DFT results

RhPSe (P213) was studied in r2SCAN, where its volume per atom equals 16.5 Å^3/atom.
Rb2AuCl (rubidium gold chloride) (R-3m) was studied in r2SCAN, where its volume per atom equals 39.0 Å^3/atom.
Sr5Ta3SbO15 (P3m1) was studied in r2SCAN, where its volume per atom equals 13.4 Å^3/atom.
Cl5FSnTl2 (I4mm) was studied in PET-MAD-S 1.6 (machine-learned potential), where its volume per atom equals 27.0 Å^3/atom.
Gd2ZrO5 (gadolinium zirconium oxide) (Cmcm) was studied in PBEsol, where its volume per atom equals 15.9 Å^3/atom.
PtAu intermetallic (Cmmm) was studied in EAM (force field), where its volume per atom equals 16.3 Å^3/atom.
Measurements on Au (Fm-3m) find a volume of 16.96 Å³/atom (diffraction). fcc Au was studied in MACE-MPA-0 (machine-learned potential), where its volume per atom equals 18.1 Å^3/atom.
Within PBEsol, Ta3Si4 (tantalum silicide) (I4/mmm) is found to have a volume per atom of 15.0 Å^3/atom.
Ag7Sn intermetallic (Immm) was studied in MACE-MPA-0 (machine-learned potential), where its volume per atom equals 18.7 Å^3/atom.
Within PET-OMat-S (machine-learned potential), Ta6Nb intermetallic (R-3) is found to have a volume per atom of 18.3 Å^3/atom.
RbNaHg2Br6 (rubidium sodium mercury bromide) (R-3) was studied in r2SCAN, where its volume per atom equals 37.3 Å^3/atom.
CoNi2Cu2 intermetallic (C2) was studied in r2SCAN, where its volume per atom equals 10.9 Å^3/atom.
Ti4PdCu intermetallic (P2/m) was studied in r2SCAN, where its volume per atom equals 15.7 Å^3/atom.
Ti6Rh8NiPd intermetallic (I4/mmm) was studied in PBEsol, where its volume per atom equals 14.1 Å^3/atom.
FrCuO (Cmcm) was studied in PET-MAD-S 1.6 (machine-learned potential), where its volume per atom equals 27.7 Å^3/atom.
Measurements on Li3O4Sb (P2/c) find a volume of 9.49 Å³/atom (293 K, diffraction). Within HSE06, Li3O4Sb (P2/c) is found to have a volume per atom of 9.4 Å^3/atom.